rev-vdW-DF2 predicts that ordered W0.25Mo0.75S2 (space group Imm2) (-1% axial strain in the [001] direction) has a volume of 17.8 Å³/atom.
DFT (PBEsol) gives NaLaO2 (space group R-3m) a volume of 19.8 Å³/atom.
DFT (PBE) predicts that alpha-Co2Si (spin-unpolarized) has a lattice constant a of 4.870 Å, a lattice constant b of 3.702 Å, a lattice constant c of 7.052 Å, a density of 7.625 g/cm³ and a mean distance to the nearest neighbour of 2.303 Å. In the lab, Co2Si (Pnma) shows a = 4.918, b = 3.738, c = 7.109 Å (diffraction, on the paper's own axes). In the lab, Co2Si (α (orthorhombic), Pnma) shows a density of 7.42 g/cm³.
GFN1-xTB (tight binding) predicts that Bi3SbTe6 (space group C2/m) has a volume of 30.4 Å³/atom.
PBE0 gives ordered Sn0.5Ge0.25Si0.25 (space group R3m) ((0001)-plane biaxial strain: +2.4%) a calculated band gap of 0.68 eV.
DFT-LDA gives NiI2 (space group R-3m) (at 3 GPa) a volume of 24.4 Å³/atom.
DFT (PBEsol) gives PbTi2Li4SiO10 (space group P-4m2) a volume of 11.2 Å³/atom.
DFT (PBEsol) gives ordered Sc0.5In0.5N (space group R-3m) (+0.75% axial strain in the [0001] direction) a mean electronic relative permittivity of 9.389.
rigid-ion Morse (force field) gives cubic perovskite SnCaO3 a volume of 12.9 Å³/atom. In the lab, it shows a volume of 12.28 Å³/atom (diffraction).
DFT (PBEsol) gives chalcopyrite AgGaSe2 (space group I-42d) (+1.6% uniaxial strain along [100], other dimensions held) a calculated smallest direct gap of 0.156 eV. As measured, unstrained AgGaSe2 (I-42d) has a band gap of 1.83 eV.
DFT (PBE) predicts that Ru11Mo (space group R32) (+0.5% axial strain in the [1-100] direction) has a density of states within about 0.4 eV of the Fermi level of 0.904 states/eV per atom, an energy relative to the unstrained cell of 0.493 meV/atom and a uniaxial stress, positive in tension of 2.258 GPa.
DFT (PBE) predicts that ScTiAl2O6 (space group R3) has a net moment of 0.10 μB/atom.